First-principles data

In₃Pt₂ [P3̄m1], -3% uniaxial strain along [11-20], other dimensions held; DFT-PBEsol; density of states within about 0.2 eV of the Fermi level 0.235 states/eV per atom; uniaxial stress, positive in tension -5.619 GPa
HgMg₅SSe₅ [R3]; DFT-r2SCAN; calculated smallest direct gap 2.337 eV
NbLi₃S₂Se₂ [Cmm2]; DFT-HSE06 (remark: doubtful); hole mass (harmonic mean over directions) 1.768 m_e
InAl4P4Sb [R3m], +1% biaxial strain in the (0001) plane; r²SCAN-L; volume 23.3 Å³/atom
Al₂NaLiSe₄ [I4̄2m]; PET-MAD-S 1.6 (machine-learned potential); formation energy -1.20 eV/atom
FeCoAl [I4mm], on the lattice of FeCoGa; WC; orbital moment of the most magnetic element 0.066 μB
PbMgK₂I₆ [Fm3̄m]; PET-OMAD-S (machine-learned potential); volume 42.9 Å³/atom
Al₅InAs₅Sb [Cm]; DFT-r2SCAN; volume 24.8 Å³/atom
MnFe2Co4Pt2 [P3m1], +1% biaxial strain in the (0001) plane; DFT-HSE06; calculated band gap 0.00 eV
gamma-CuTi-type AgTi; DFT-HSE06 (remark: doubtful: it includes the strain energy of another functional's geometry); formation energy -0.04 eV/atom; vs measured: formation enthalpy -3.199 kJ/mol, or -0.01658 eV/atom (powder, direct synthesis calorimetry)
C20H16Br2 [P-1], +1.5% biaxial strain in the (001) plane; HSE06+D3; lattice constant a 4.541 Å; lattice constant b 7.585 Å; lattice constant c 12.32 Å; density 1.672 g/cm³; mean distance to the nearest neighbour 1.180 Å; shortest distance from C to its first shell of neighbours 1.083 Å
Cs₂SiH₆ [Fm3̄m]; MS2; calculated band gap 3.02 eV
cyclohexasulfur (S), at 1.5 GPa; DFT (LDA) (remark: doubtful); mean electron effective mass 0.42 m_e
Ta8GaP3 [P422]; DFT (LDA) (remark: doubtful: it includes the strain energy of another functional's geometry); formation energy -0.60 eV/atom
Li₄SiGeS₆ [Cm], +3% biaxial strain in the (001) plane; PET-MAD-S 1.6 (machine-learned potential); energy relative to the unstrained cell 8.417 meV/atom; mean in-plane stress, positive in tension 2.152 GPa
Ga₂In₃P₂As₃ [Imm2], -1.2% biaxial strain in the (010) plane; DFT-HSE06; volume 24.7 Å³/atom
PdRh₂Ir₄Cr [P4̄m2]; PET-OMat-S (machine-learned potential); lowest optical phonon at the zone centre (negative if imaginary) 81.35 cm⁻¹
IrPd3 [Pm-3m], on the lattice of IrRh3; PET-OMat-S (machine-learned potential); longitudinal speed of sound in a polycrystal 5.227 km/s; transverse speed of sound in a polycrystal 2.586 km/s; elastic Debye temperature 357.4 K
ScHfSb [P4/nmm]; rev-vdW-DF2; density of states within about 0.2 eV of the Fermi level 0.844 states/eV per atom
Al₄Cu₅Pt [P3m1]; rev-vdW-DF2; calculated band gap 0.00 eV
CuErGe [P6₃/mmc]; PET-OMat-S (machine-learned potential); volume 18.7 Å³/atom
FeCl2, sheet; DFT-PBEsol; density of states within about 0.2 eV of the Fermi level 0.710 states/eV per atom; spin polarisation near the Fermi level -100 %; largest spin moment on one atom 3.415 μB
Co₂Y₂LaB₂O₃ [I4/mmm], +1% biaxial strain in the (001) plane, other dimensions held; DFT-r2SCAN; mean distance to the nearest neighbour 2.076 Å; shortest distance from Y to its first shell of neighbours 2.557 Å; longest distance from Y to its first shell of neighbours 2.850 Å
HgZrSc₄ [P4/mmm]; DFT-PBEsol; bulk modulus 69 GPa